LDA predicts that N substituting for O (next to 4 Zn) in CdZn2O3 (P3m1) (8.33% N) has a total spin moment ms of the cell of 0.915 μB and a maximum local spin moment of 0.369 μB.

PBE gives the (1 0 0) surface plane of ordered InP0.2As0.8 (I-4m2) (4.3 Å thin film) a mean nearest-neighbour distance of 2.596 Å, a slab thickness between the outermost nuclei of 2.925 Å and a shortest nearest-neighbor distance of 2.511 Å.

SevenNet-l3i5 (machine-learned potential) predicts that TiZrHfGeO8 (I-4) has an average volume per atom of 11 Å3/atom.

PW91 predicts that a Bi_S center in a sheet of WSSe (1/12 substitution) has a maximum local spin moment of 0.227 μB.

r2SCAN predicts that ordered Ta0.5Nb0.5 (Cmmm) has an average volume per atom of 18 Å3/atom.

PBE gives the (010) surface of SnSi3CGe3 (Cm) (9.6 Å film) (remark: doubtful: it includes the strain energy of another functional's geometry) a specific surface energy of 1.0 J m-2.

r2SCAN predicts that ordered In0.25Ga0.75Sb0.75As0.25 (Amm2) has a cell parameter a of 4.333 Å, a lattice constant b of 8.683 Å, a cell parameter along the c axis of 12.30 Å, a crystal density of 5.483 g/cm^3, a mean nearest-neighbour distance of 2.620 Å and an In–neighbour distance averaged over the 4 closest atoms of 2.741 Å.

PET-OMAD-S (machine-learned potential) predicts that InGa2AlSb2As2 (Cm) has a formation enthalpy of -0.2 eV/atom.

HSE06 gives Hf substituting for Nb in NbPO5 (P4/nmm) (1 in 4) a theoretical largest energy gap near the Fermi level of 4.490 eV and a theoretical E_gap (HOMO-LUMO) of 0.000 eV.

MS2 gives the (0001) surface plane of hexagonal yttrium(III) oxide (P-3m1) (11.6 Å thin film) (remark: doubtful: it includes the strain energy of another functional's geometry) a specific surface energy of 0.9 J m-2. Experiment gives Y2O3 (cubic, Ia-3) a mean surface energy of 1.66 J/m² (surface enthalpy).

LDA predicts that CsCl (caesium chloride) (Pm-3m) has a polycrystalline shear modulus in the Voigt-Reuss-Hill approximation of 14.20 GPa, a modulus of elasticity (Hill average) of 35.79 GPa, an elastic modulus C11 of 44.49 GPa, an elastic modulus C12 of 15.08 GPa, an elastic modulus C44 of 13.87 GPa and a Poisson's ratio (Voigt–Reuss–Hill average) of 0.260. Experimentally, CsCl (Pm-3m) has a shear modulus of 10 GPa (cubic, 293 K, polycrystal average from single-crystal data), a Young's modulus of 25.17 GPa (CsCl structure, polycrystal, 298 K, Voigt-Reuss-Hill average of single-crystal constants, from single-crystal elastic constants), a C11 of 36.4 GPa (cubic, 298 K), a C12 of 8.82 GPa (CsCl type, single crystal, 298 K, adiabatic), a C44 of 8 GPa (CsCl structure, single crystal, 298 K, adiabatic, ultrasonic) and a Poisson's ratio of 0.27 (cubic, 293 K, polycrystal average from single-crystal data).

HSE06@PBE predicts that the (11-20) surface plane of ordered Mg0.5Cd0.5Se (P3m1) (4.3 Å thin film) has a CBM depth below vacuum of 3.3 eV.

AM05 gives an Ag_Pd center in NiPdSi2 (Pmn21) (1/8 substitution) an electronic density of states near the Fermi level (within about 0.4 eV) of 0.311 states/eV per atom.

LDA predicts that As substituting for S in Mg3S2Se (C2/m) (under +2% of biaxial strain in the (11-20) plane ({110} on the underlying cubic axes), 1 in 8) has a substitution energy E_sub of 3.2 eV.

LDA predicts that an I_Se center (site 3 of 3) in a sheet of MoW2S3Se3 (16.7% I substitution) (remark: doubtful) has a total spin moment ms of the cell of 0.308 μB and a maximum local spin moment of 0.133 μB.

MACE-MPA-0 (machine-learned potential) gives PtPdRu2Ni2Si3 (Amm2) a bulk modulus B of 203 GPa.

PBE gives a V_O (q = 0) center (site 1 of 6) in Ti2ZrPb3O9 (P4mm) (30-atom cell, μi = μi(pure element)) a formation energy E_f of 5.1 eV.

PBE0@PBE predicts that the (110) surface of Na2BrCl (P4/mmm) (5.8 Å film) has a theoretical energy gap of 6.7 eV.

PBEsol gives ordered PbSnSTe0.5Se0.5 (Pm) a theoretical energy gap of 0.0 eV.

SevenNet-0 (machine-learned potential) predicts that NiPS3 (C2/m) (remark: not the ground state; doubtful: it includes the strain energy of another functional's geometry) has a formation enthalpy of -0.2 eV/atom.

PBEsol predicts that Sc2InGa2N5 (C2/m) has an average volume per atom of 11 Å3/atom.

r2SCAN+rVV10 gives CdI2-type tin(IV) selenide (remark: doubtful: it includes the strain energy of another functional's geometry) a formation enthalpy of -0.4 eV/atom. When SnSe2 (P-3m1) is measured, the formation enthalpy is -124.7 kJ/mol (298 K).

r2SCAN predicts that a Te_P center in MoP (molybdenum monophosphide) (P3m1) (1/18 substitution) has a cell parameter a of 3.263 Å, a cell parameter along the c axis of 3.200 Å, an average nearest-neighbor distance at the 6-coordinate dopant site of 2.600 Å and a change in average atomic volume of 2.192 %.

GFN1-xTB (tight binding) predicts that ordered Ge1.5Si1.5C (Pmm2) has an electronic density of states near the Fermi level (within about 0.4 eV) of 0.103 states/eV per atom.

PBEsol gives CoTiSi (Pnma) a cell parameter a of 6.054 Å, a lattice constant b of 3.673 Å, a cell parameter along the c axis of 6.812 Å, a crystal density of 5.915 g/cm^3, a mean nearest-neighbour distance of 2.369 Å and a shortest nearest-neighbor distance of 2.260 Å. In experiments on it, a = 6.1 Å (powder, Guinier X-ray diffraction, on the paper's own axes).

LDA gives Pb2TiSnO6 (Fm-3m) a formation enthalpy of -2.3 eV/atom.

CHGNet 0.3.0 (machine-learned potential) gives the (1 0 0) surface plane of FeB-type titanium monosilicide (9.7 Å thin film) a specific surface energy of 1.6 J m-2.

PBE0@PBE predicts that Li4PCl (R-3m) has a theoretical Eg (direct) of 2.147 eV.

PBEsol+D3(BJ) predicts that the (11-20) surface plane of 2H-aluminium phosphide (9.7 Å thin film) (remark: doubtful: it includes the strain energy of another functional's geometry) has a specific surface energy of 1.2 J m-2.

HSE06@PBE predicts that the (1 1 0) surface plane of zinc-blende aluminium arsenide (F-43m) (6.1 Å thin film) has a theoretical energy gap of 0.9 eV. In the lab, bulk AlAs (F-43m) shows a band gap of 2.23 eV (4 K).

PBEsol predicts that the (0 1 0) surface plane of ordered Sc0.75In0.25N (C2/m) (6.4 Å thin film) has a mean nearest-neighbour distance of 2.076 Å, a slab thickness between the outermost nuclei of 4.768 Å and a shortest nearest-neighbor distance of 2.029 Å.

SCAN gives Co3Ti3Si2Ge (P-6) a net spin moment of 0.2 μ_B/atom.